- Hf2GaB6 (P6/mmm, hexagonal): DFT (r2SCAN) cell volume per atom 10 Å^3/atom
- Au3Al (P6_3/mmc, hexagonal): hybrid DFT (HSE06) cell volume per atom 17 Å^3/atom
- Ti6AgAu (Pm-3, cubic): LAK cell volume per atom 17 Å^3/atom
- Pd5In (R32): DFT (r2SCAN) cell volume per atom 16 Å^3/atom
- Pt4NiHg (P4/mmm): DFT-PBEsol cell volume per atom 15 Å^3/atom
- SrCoGa (P4/nmm): DFT (r2SCAN) cell volume per atom 23 Å^3/atom
- V6CuPd (Pm-3, cubic): DFT-PBEsol cell volume per atom 13 Å^3/atom
- Hf2Zr3MoN6 (P-62m, hexagonal): DFT-PBEsol cell volume per atom 11 Å^3/atom
- Tl2CaF4 (I4/mmm, tetragonal): DFT (LDA) cell volume per atom 18 Å^3/atom
- W3V2C5 (P-6m2, hexagonal): r2SCAN+SOC cell volume per atom 10 Å^3/atom
- Ca4LaYN4 (P2/m, monoclinic): PET-OMat-S (machine-learned potential) cell volume per atom 21 Å^3/atom
- wurtzite AlSb (P6_3mc, hexagonal), -0.75% biaxial strain in the (0001) plane: PET-MAD-S 1.6 (machine-learned potential) cell volume per atom 29 Å^3/atom; vs observed: unstrained AlSb (F-43m): volume 28.86 Å³/atom (diffraction)
- Ba2C3 (Pnnm, orthorhombic): DFT-PBEsol cell volume per atom 23 Å^3/atom
- zinc-blende CdSe, +3% biaxial strain in the (111) plane: DFT (LDA) cell volume per atom 28 Å^3/atom; vs observed: unstrained CdSe (P63mc): volume 28.05 Å³/atom (diffraction)
- SrPt3Si2 (P6/mmm, hexagonal): SevenNet-0 (machine-learned potential) cell volume per atom 18 Å^3/atom
- Ir2Pt (I4/mmm): DFT (LDA) cell volume per atom 14 Å^3/atom
- NaLuSe2 (R-3m, rhombohedral): DFT-PBEsol cell volume per atom 24 Å^3/atom
- SrZrAs2O8 (C2/m, monoclinic), at 8 GPa: DFT (r2SCAN) cell volume per atom 13 Å^3/atom
- K2CaPbBr6 (R3, rhombohedral): DFT-PBEsol cell volume per atom 36 Å^3/atom
- TaNbMo8 (Cmmm, orthorhombic), +2% biaxial strain in the (001) plane: DFT-PBEsol cell volume per atom 16 Å^3/atom
- MgCdSe2 (Pmn2_1, orthorhombic): hybrid DFT (HSE06) cell volume per atom 26 Å^3/atom
- Cd2Zn3Te5 (I-4m2, tetragonal): DFT-PBEsol cell volume per atom 30 Å^3/atom
- AuPbCl3 (Pm): DFT (r2SCAN) cell volume per atom 32 Å^3/atom
- LuFClI (R3m, rhombohedral): PBEsol+D3(BJ) cell volume per atom 22 Å^3/atom
- ZnSO4 (I-4, tetragonal): PET-MAD-S 1.6 (machine-learned potential) cell volume per atom 15 Å^3/atom; vs observed: ZnSO4 (Pnma): volume 11.48 Å³/atom (diffraction)
- Ca4N2ClI (P-6m2, hexagonal), -3% uniaxial strain along [11-20]: DFT (r2SCAN) cell volume per atom 20 Å^3/atom
- SnGe5Se5Te (P3m1, trigonal), at 0.5 GPa: DFT-PBEsol cell volume per atom 23 Å^3/atom
- AgAlTe2 (P-4m2): DFT (LDA) cell volume per atom 29 Å^3/atom; vs observed: AgAlTe2 (I-42d): volume 29.31 Å³/atom (diffraction)
- omega-Ta (P6/mmm, hexagonal): HSE03 cell volume per atom 18 Å^3/atom; vs observed: Ta (P-421m): volume 18.41 Å³/atom (diffraction)
- LiBa4AgC2O10 (I-42m, tetragonal): r2SCAN0 cell volume per atom 14 Å^3/atom
- hexagonal close-packed Ru, +1% uniaxial strain along [1-100]: DFT-PBEsol cell volume per atom 13 Å^3/atom; vs observed: unstrained Ru (P63/mmc): volume 13.55 Å³/atom (diffraction)
- Ta2Nb4MoW5 (Cm, monoclinic): HSEsol cell volume per atom 16 Å^3/atom